Compound; Symmetry; System; Theory; Remark; Result; experimental value
orthorhombic ZrTiN2Cl2; Pmm2; -; SevenNet-0+D3(BJ) (machine-learned potential); -; lowest Γ-point phonon frequency excluding acoustic modes (imaginary reported as negative) -100.8 1/cm; -
RuCoAl; Cmcm; +3% biaxial strain in the (001) plane, other dimensions held; DFT-PBEsol; -; "mean distance to the closest neighbouring atom 2.462 Å; shortest Ru nearest-neighbour distance 2.482 Å; longest Ru–X distance (X = first-shell neighbor) 3.023 Å"; -
sellaite (magnesium difluoride); -; +1% biaxial strain parallel to (001); HSE06@PBE; -; calculated direct band gap 9.276 eV; unstrained MgF2 (P42/mnm): band gap = 12.0 eV
YScN2; P4/mmm; -; vdW-DF2; -; lowest Γ-point phonon frequency excluding acoustic modes (imaginary reported as negative) -167.1 1/cm; -
WMoGe2Si2; Cm; +1.2% biaxial strain in the (010) plane; PET-OMAD-S (machine-learned potential); -; "strain energy 5.217 meV/atom; average in-plane stress (σ_xx + σ_yy)/2 (tensile > 0) 4.800 GPa"; -
BaSrTi2O6; Imm2; -; PET-MAD-S 1.6 (machine-learned potential); -; average volume per atom 12.5 Å³/atom; -
tetragonal CoCuAl2; P4/mmm; -; DFT-PBE; -; "single-crystal elastic constant C13 125.6 GPa; single-crystal elastic constant C33 203.8 GPa; single-crystal elastic constant C44 116.1 GPa; Poisson's ratio (Voigt–Reuss–Hill average) 0.314; polycrystalline P-wave velocity 6.308 km/s; transverse sound velocity v_t of the polycrystalline aggregate 3.285 km/s"; -
hafnium(IV) sulfide (HfS2); -; isolated sheet, uniaxial strain ε_yy = +3%, y in-plane and ⊥ shortest lattice vector; MACE-MPA-0 (machine-learned potential); -; "strain energy 7.816 meV/atom; uniaxial stress (tension positive) 2.101 N/m"; -
rhombohedral Mo2Ru3; R-3m; -2% biaxial strain parallel to (10-10); DFT-PBE; -; "DOS near E_F (about ±0.2 eV) 1.219 states/eV per atom; strain energy 18.90 meV/atom; average in-plane stress (σ_xx + σ_yy)/2 (tensile > 0) -10.44 GPa"; -
cubic wolfram (W); Im-3m; -; DFT-PBE; -; "single-crystal elastic constant C44 145.6 GPa; Poisson's ratio (Voigt–Reuss–Hill average) 0.290; polycrystalline P-wave velocity 5.162 km/s; transverse sound velocity v_t of the polycrystalline aggregate 2.809 km/s; Θ_D (elastic) 369.4 K"; C44 = 160.6 GPa (single crystal, 300 K), Poisson's ratio = 0.29 (bcc), longitudinal speed of sound = 5410 m/s, transverse speed of sound = 2870 m/s (bcc), Debye temperature = 310 K (3-layer polytype, calorimetric, Debye curve fitted where Cm = half of 3R)
hexagonal PbHgSSe; P63mc; -; DFT (LDA); -; hole conductivity effective mass (directional harmonic mean) 1.447 m0; -
tetragonal MoCu; P4/nmm; -; DFT-PBEsol; -; "density 9.688 g/cm3; mean distance to the closest neighbouring atom 2.552 Å; cell parameter a 3.155 Å; c 5.492 Å; mean distance between the molybdenum site and the 14 closest atoms 2.806 Å"; -
tetragonal AgGaSn; I4mm; -; DFT-PBEsol; -; average volume per atom 20.0 Å³/atom; -
Cs2LiAlI6; P4/mmm; -; DFT-PBEsol; -; ΔE_f -1.25 eV atom⁻¹; -
Th2Zn17-type Th2Co17; -; -; DFT (r2SCAN); -; total magnetic moment per atom 1.36 μB per atom; saturation moment per atom = 1.27 μB (Th2Zn17 type, 0 K)
trigonal MnFeCoNi; P3m1; keeping the MnFePdNi lattice; DFT-PBEsol; doubtful; "DOS near E_F (about ±0.2 eV) 1.522 states/eV per atom; average Fermi velocity 2.096 10⁵ m/s; spin polarization near the Fermi level -27.18 %; largest on-site spin moment 1.595 μB; directionally averaged bare plasma frequency 4.467 eV; intraband plasma energy for polarisation parallel to the basal plane 4.713 eV"; -